cubic LAO by DFT (PBE) → mean atomic volume 11 A^3/atom [measured: volume 11.11 Å³/atom (diffraction)]
AuEu2Pt (#225), +1.2% biaxial strain parallel to (001) by DFT (PBEsol) → average Fermi velocity 2.189 10⁵ m/s, largest local magnetic moment (spin contribution) 6.518 Bohr magnetons, E_strained − E_unstrained 1.366 meV/atom, average in-plane stress (σxx + σyy)/2 (tensile > 0) 1.075 GPa
Bi2CaO6Sn (#148), +1.5% biaxial strain parallel to (0001) by PBE+D3(BJ) → electron band mass 0.57 m_e
HfSi3C4 (P-4m2) by DFT (PBE) (remark: doubtful: it includes the strain energy of another functional's geometry) → formation energy per atom -0.1 eV/atom
Mo4S3Se2Te3 (#6), +1% biaxial strain parallel to (001) by DFT-LDA (remark: doubtful) → electron band mass 0.57 m_e
BaO6Ti3 (#123) by PET-OMat-S (machine-learned potential) → mean atomic volume 12 A^3/atom
niobium(V) oxide (#59) by DFT (PBE) → mean atomic volume 14 A^3/atom [measured: Nb2O5 (C2/c): volume 11.91 Å³/atom (diffraction)]
MgZnHf2O6 (R3), +0.5% biaxial strain in the (11-20) plane by r2SCAN meta-GGA → computed minimum direct energy gap 4.922 eV